Computed values

Within PW91, gamma-trigermanium tetranitride is found to have a mean atomic volume of 10.4 Å³/atom. Within PET-MAD-S 1.6 (machine-learned potential), Si4GeSn3 [Cm, #8] (-2% [100] uniaxial strain) is found to have an E_strain of 2.916 meV/atom and a uniaxial stress σ (positive in tension) of -1.855 GPa. When RbTaO3 (C2/m) is measured, the volume is 16.53 Å³/atom (diffraction). Within r2SCAN, RbTaO3 (rubidium tantalate) [Amm2, #38] is found to have a mean atomic volume of 13.3 Å³/atom. Y2GeSiO7 [C2/m] (-3% uniaxial strain along [100]) was studied in r2SCAN (remark: doubtful), where its orientationally averaged effective hole mass (harmonic average) equals 3.443 m_e. Sr2ZrTiO6 [P4/mmm, #123] was studied in PBEsol, where its mean atomic volume equals 13.0 Å³/atom. Within PBE, Pt2SbAs [P-6m2] (+2% biaxial strain in the (0001) plane, other dimensions held) is found to have an average electron speed at the Fermi level of 7.114 10⁵ m/s. Within revPBE, InBP2 [P3m1] is found to have a D(E) averaged from about 0.2 eV below to about 0.2 eV above EF of 0.079 states/eV per atom. Experimentally, Co (Fm-3m) has a saturation moment per atom of 1.7 μB (fcc, approximate value). Co [Fm-3m] was studied in LDA, where its net spin moment equals 1.57 μ_B/atom. Within PBE, Sn2Ge3Se5 [C2/m] is found to have a formation energy from the elements of -0.29 eV per atom. Within PBE, Pr3MnSi2 [Pnma, #62] is found to have a lattice constant a of 11.97 Å, a unit-cell edge length b of 4.326 Å and a unit-cell parameter c of 11.73 Å. germanium-IV was studied in r2SCAN (remark: doubtful: it includes the strain energy of another functional's geometry), where its ΔE relative to the 2H diamond structure equals 145.5 meV/atom. K2CoPtF6 [P4/mmm, #123] was studied in LDA (remark: doubtful: a missing or small moment may come from starting with too little spin, or none), where its net spin moment equals 0.25 μ_B/atom. Measurements on unstrained MnTe (P63/mmc) find a volume of 25.08 Å³/atom (diffraction). Within PBE, NiAs-type manganese monotelluride (-2% equibiaxial strain in (0001)) is found to have a mean atomic volume of 22.6 Å³/atom. MgCu2HfO4 [P-6m2, #187] was studied in AM05 (remark: doubtful), where its D(E) averaged from about 0.2 eV below to about 0.2 eV above EF equals 0.480 states/eV per atom. Within PBEsol, LaMnGa2 [P4/mmm] is found to have a D(E) averaged from about 0.2 eV below to about 0.2 eV above EF of 0.825 states/eV per atom, an average electron speed at the Fermi level of 3.018 10⁵ m/s, a near-EF spin polarization of -35.79 % and a largest local magnetic moment (spin contribution) of 3.149 Bohr magnetons. Within PBEsol, Bi7Br3 [C2/m, #12] (P = 3 GPa) (remark: doubtful) is found to have a total density of states (TDOS) at EF of 0.517 states/eV per atom. Within PET-OMat-S (machine-learned potential), Cr2AlGaO6 [R3, #146] (remark: not the ground state; without LO-TO splitting) is found to have an ω_max(Γ) of 673 cm^-1. Within PBEsol, W2Mo5 [C2/m, #12] is found to have a D(E) averaged from about 0.2 eV below to about 0.2 eV above EF of 0.567 states/eV per atom. PbSiPAs [R3m] was studied in rev-vdW-DF2 (remark: doubtful), where its D(E) averaged from about 0.2 eV below to about 0.2 eV above EF equals 0.296 states/eV per atom. Hf3ZrO8 [Pmm2] (at 4 GPa) was studied in HSE06@PBE, where its calculated direct band gap equals 6.528 eV. Within PBEsol, alpha-cristobalite SiO2 [P41212] (+2.25% shear strain between [110] and [001]) is found to have an orientationally averaged effective hole mass (harmonic average) of 1.786 m_e, an E_strain of 1.681 meV/atom and a shear stress of 1.600 GPa. SnSiO4 [P63] was studied in PET-OMat-S (machine-learned potential), where its mean atomic volume equals 19.8 Å³/atom. Within LDA, CoTiF6 [P4/mmm, #123] (P4/mmm-ordered, unlike-pair fraction 67%) is found to have a largest local magnetic moment (spin contribution) of 2.789 Bohr magnetons. InGa5N6 [Cm, #8] (-1% equibiaxial strain in (001)) was studied in PBEsol, where its maximum first-shell bond length around nitrogen equals 2.125 Å and its εzz (z normal to the (001) plane) equals 0.820 %.